Crystal; Space group; System; measured; Functional; Volume per atom [Å³ per atom]
molybdenum platinum silicide (MoPt2Si3); Pmc21; -1% biaxial strain parallel to (001); unstrained MoPt2Si3 (Pmc21): volume 14.57 Å³/atom (293 K, diffraction); GGA-PBEsol; 14
hafnium zirconium niobium nitride (HfZrNbN3); I4mm; -0.8% biaxial strain parallel to (001); -; SevenNet-l3i5 (machine-learned potential); 12
Cd2Zn2Se2TeS; P3m1; -; -; GGA-PBEsol; 26
YNbCS; R3m; -; -; r²SCAN; 16
Pb7S5Te2; C2/m; [010] axis strained uniaxially by -1.5%; -; GGA-PBEsol; 28
PdAuSn8; C222; -0.75% biaxial strain in the (001) plane; -; GGA-PBEsol; 24
cubic Ag2O; Pn-3m; -; volume 17.98 Å³/atom (diffraction); PET-OMat-S (machine-learned potential); 19
Sn4GeC3; P-43m; -; -; PET-OMAD-S (machine-learned potential); 19
LaMnZn2; P4/mmm; spins ferromagnetic; -; GGA-PBE; 20
TiNbAlC; P-6m2; -; -; GGA-PBEsol; 14
silver palladium oxide (Ag2PdO2); Immm; at p = 4 GPa; Ag2PdO2 (Immm) at ambient pressure: volume 13.56 Å³/atom (diffraction); PET-OMat-S (machine-learned potential); 14
magnesium zinc oxide (MgZn3O4); Amm2; [010] axis strained uniaxially by -2.4%; -; GGA-PBEsol; 12
rubidium gallium aluminum oxide (Rb6GaAlO6); Cm; -; -; MACE-MPA-0 (machine-learned potential); 21
CoNi2Cu3Sn2 intermetallic; Pm; [100] axis strained uniaxially by +3%; -; DFT-LDA; 13
Sc2PBr; P4/mmm; at p = 12 GPa; -; rSCAN; 17
K2AuScCl6; Fm-3m; -; -; GGA-PBEsol; 27
zincblende zinc selenide; -; [111] axis strained uniaxially by -2%; unstrained ZnSe (F-43m): volume 22.76 Å³/atom (diffraction); RPBE; 24
GeSi4; R3m; -; -; PET-OMat-S (machine-learned potential); 21
In2Ga2As3Sb; Pm; +1% biaxial strain parallel to (001); -; PET-MAD-S 1.6 (machine-learned potential); 27
TiTaW2 intermetallic; P-3m1; -; -; LAK; 17
ReRu3 intermetallic; P63/mmc; +1.5% biaxial strain parallel to (10-10); -; PET-OMAD-S (machine-learned potential); 14
calcium zinc oxide (CaZnO2); P3m1; -; -; GGA-PBEsol; 14
BaSrHf2O6; P4/mmm; -; -; GGA-PBEsol; 14
cadmium zinc sulfide (Cd5ZnS6); P3m1; -0.5% biaxial strain parallel to (0001); -; CHGNet 0.3.0 (machine-learned potential); 25
ThPt3 intermetallic; Pm-3m; -; -; GGA-PBEsol; 18
lithium silver chloride (LiAgCl2); P4/mmm; -; -; GGA-PBE; 21
MnFeCo6 intermetallic; P4/mmm; +1.2% biaxial strain parallel to (100); -; GGA-PBEsol; 11
GeSi7; R3m; -1.6% biaxial strain parallel to (0001); -; Tersoff (force field); 20
platinum nickel silicide (PtNiSi2); Pmn21; [100] axis strained uniaxially by +2%; -; GGA-PBEsol; 14
Si5GeN8; Pm; -; -; GFN1-xTB (tight binding); 12
scandium indium nitride (ScInN2); R-3m; [0001] axis strained uniaxially by -3%; -; r²SCAN; 12
STO (SrTiO3); Imma; -2.4% biaxial strain parallel to (001); unstrained SrTiO3 (Pm-3m): volume 11.91 Å³/atom (diffraction); GGA-PBE; 12